HSE06 hybrid DFT gives molybdenum on the calcium site in orthorhombic CaZrO₃ (space group Pnma, no. 62) (1/8 substitution) an a-axis lattice constant of 5.758 angstrom, a lattice constant b of 8.022 angstrom, a c-axis length of 5.560 angstrom and a change in average atomic volume of -0.045 %. HSE06 hybrid DFT gives a neutral hydrogen vacancy (site 2 of 2) in orthorhombic Ge1 H3 K1 (space group Pmn2₁, no. 31) (40 atoms per supercell) a calculated energy of the lowest unoccupied state relative to the highest occupied state of 1.764 eV, a total spin magnetic moment of the cell of 1 Bohr magnetons and a largest single-site spin moment (m_max) of 0.070 Bohr magnetons. DFT-LDA predicts that the (010) surface of YNiZn3 (space group P21/m) (6.0 Å film) (remark: doubtful: it includes the strain energy of another functional's geometry) has a surface formation energy of 1.46 J/m². r2SCAN meta-GGA predicts that a (100) slab of tetragonal Ag2 Cu1 Sn1 Te4 (space group I4̄2m, no. 121) (film thickness 9.2 Å) has a surface formation energy of 0.47 J/m². TM gives a (001) slab of orthorhombic Al2 Ca1 Ga1 (space group Pnma, no. 62) (film thickness 11.3 Å) (remark: doubtful) an average DOS within approximately ±0.2 eV of the Fermi level of 0.431 states/eV per atom. DFT (PBEsol) predicts that a (001) slab of orthorhombic Al5 Mo1 Ru6 (space group Immm, no. 71) (film thickness 19.0 Å) has a surface formation energy of 2.48 J/m². r2SCAN meta-GGA gives orthorhombic Bi2 Ge1 O5 (space group Cmc2₁, no. 36) a volume of 14.7 Å3/atom. When it is measured, the volume is 14.46 Å³/atom (diffraction). r²SCAN+SOC predicts that orthorhombic Au4 Ca1 Nb11 (space group Immm, no. 71) (near configuration) has an average DOS within approximately ±0.4 eV of the Fermi level of 0.989 states/eV per atom. HSE06 hybrid DFT gives the (110) surface of FeCoPt4Ni4 (space group P4mm) (7.5 Å film) an average DOS within approximately ±0.2 eV of the Fermi level of 0.332 states/eV per atom, a spin polarization near EF of -26.97 % and a largest single-site spin moment (m_max) of 3.457 Bohr magnetons. r2SCAN meta-GGA gives the (001) surface of CoGe (space group Pnma) (6.0 Å film) a surface formation energy of 1.96 J/m². DFT (PBEsol) predicts that a neutral boron interstitial in tetragonal Ca2 Ge4 Ir3 Pd1 (space group P4̄m2, no. 115) (30-atom supercell, referenced to the pure elements) has a formation energy of 1.09 eV. r2SCAN meta-GGA gives a (001) slab of orthorhombic Ni1 P1 Ti1 (space group Pnma, no. 62) (film thickness 13.7 Å) an average DOS within approximately ±0.2 eV of the Fermi level of 0.825 states/eV per atom.